Simulation summary

compound	symmetry	case	measured	method	remark	result
GeAs<sub>2</sub>S<sub>2</sub>Te<sub>2</sub>	Cm	external pressure of 4 GPa	-	PET-MAD-S 1.6 (machine-learned potential)	-	volume 24.1 Å3/atom
Hg2SSe	P3m1	-	-	PBE	doubtful	E<sub>form</sub> -0.21 eV per atom
Ir3In	Pm-3m	-	-	MACE-MPA-0 (machine-learned potential)	-	E<sub>form</sub> 0.12 eV per atom
Ga<sub>4</sub>N<sub>3</sub>P	P3m1	-	-	r2SCAN	-	density of states within about 0.2 eV of the Fermi energy 0.044 states/eV per atom
NaMnVF<sub>6</sub>	P4<sub>2</sub>nm	under biaxial strain of +1% in the (001) plane, other dimensions fixed	-	PBEsol	-	calculated E<sub>g</sub> 0.00 eV
InNbC<sub>2</sub>	P6<sub>3</sub>mc	-4.5% (0001) biaxial strain	-	GLLB-SC	-	harmonic mean of the directional hole effective masses 1.250 mₑ
L12 TiZn<sub>3</sub>	-	+2% axial strain along [110] at fixed cross-section	-	LDA	-	calculated E<sub>g</sub> 0.00 eV
GaTe	P6<sub>3</sub>/mmc	-	-	LDA	doubtful: it includes the strain energy of another functional's geometry	total energy with respect to the P-6m2 structure 172.7 meV/atom
HfSnS4	-	sheet, +3% uniaxial strain along a shortest lattice vector	-	LDA	-	calculated E<sub>g</sub> 0.29 eV
A15 Nb<sub>3</sub>Pt	Pm-3n	-	-	optB88-vdW	-	density of states within about 0.2 eV of the Fermi energy 1.255 states/eV per atom
AlYO<sub>3</sub>	P3m1	external pressure of 6 GPa	AlYO3 (P63/mmc) at ambient pressure: volume 12.34 Å³/atom (diffraction)	PBEsol	-	volume 11.1 Å3/atom
ScInAlN<sub>3</sub>	P3m1	-4.5% strain applied along the [1-100] axis	-	HSE06	-	calculated direct band gap 3.243 eV
WTiO<sub>4</sub>	Cmmm	-	-	PBEsol	without LO-TO splitting	maximum zone-center phonon frequency (no LO-TO splitting) 689 cm^-1
NaCuSe	P4/nmm	+2% strain applied along the [110] axis	-	LDA	without LO-TO splitting	maximum zone-center phonon frequency (no LO-TO splitting) 207 cm^-1
ordered WSe<sub>0.25</sub>Te<sub>1.75</sub>	P3m1	-	-	HSE06@PBE	-	calculated E<sub>g</sub> 1.04 eV
TaVO5	P21/m	-	-	HSE06	-	calculated E<sub>g</sub> 3.26 eV
Ta<sub>3</sub>Al<sub>3</sub>C<sub>5</sub>	P6<sub>3</sub>/mmc	-	-	SevenNet-0 (machine-learned potential)	without LO-TO splitting	maximum zone-center phonon frequency (no LO-TO splitting) 767 cm^-1
NaLiMn4S8	F-43m	at 15 GPa	-	MACE-MPA-0 (machine-learned potential)	-	volume 15.5 Å3/atom
defect chalcopyrite ZnGa2S4	I-4	-	-	HSE06@PBE	-	calculated direct band gap 3.473 eV
ZrGe<sub>2</sub>	Cmcm	+3.6% axial strain along [100] at fixed cross-section	-	PBEsol	-	density of states within about 0.2 eV of the Fermi energy 0.270 states/eV per atom; strain-induced change in total energy 13.51 meV/atom; uniaxial stress σ (positive in tension) 6.819 GPa
Hf<sub>2</sub>V<sub>2</sub>GeSi	P4mm	-	-	LDA	-	density of states within about 0.2 eV of the Fermi energy 0.435 states/eV per atom
LaLuSi<sub>2</sub>O<sub>7</sub>	C2	-	-	PBEsol	-	mass per unit volume 5.437 g/cc; average distance from each atom to its closest neighbor 1.752 Å; unit-cell parameter a 7.024 Å; b lattice parameter 9.031 Å; cell parameter along the c axis 4.725 Å; ∠(a, c) of the conventional cell 100.8 deg
Lu4RuAuAg2	R-3m	-	-	vdW-DF-cx	-	density of states within about 0.2 eV of the Fermi energy 0.552 states/eV per atom
ordered Cd<sub>0.8</sub>Hg<sub>0.2</sub>Se	I-4m2	+2% (100) biaxial strain	-	HSE06	-	calculated direct band gap 0.965 eV
Na<sub>2</sub>Si<sub>2</sub>O<sub>5</sub>	P4/mmm	under biaxial strain of +1% in the (100) plane, other dimensions fixed	-	LDA	-	calculated direct band gap 2.437 eV
MgSnSTe	P4/mmm	at 0.5 GPa	-	PET-OMat-S (machine-learned potential)	-	volume 25.8 Å3/atom
BaSrZr<sub>2</sub>O<sub>6</sub>	Amm2	initial space group Amm2	-	HSE06@PBE	-	calculated E<sub>g</sub> 5.07 eV
Ag<sub>2</sub>Co<sub>3</sub>F<sub>8</sub>	R-3m	-	-	PBEsol	-	magnetic moment per atom 0.69 μB/atom
K<sub>3</sub>BaSe<sub>2</sub>Br	P4/mmm	-	-	PBEsol	-	E<sub>form</sub> -1.47 eV per atom
GaAlBN<sub>3</sub>	P-3m1	-	-	rVV10	-	calculated direct band gap 1.416 eV
YB6	Pm-3m	-	-	PBEsol	-	density of states within about 0.2 eV of the Fermi energy 0.120 states/eV per atom
CsAg2In2As3	P-4m2	+0.75% biaxial strain in the (001) plane	-	SevenNet-0 (machine-learned potential)	-	volume 28.3 Å3/atom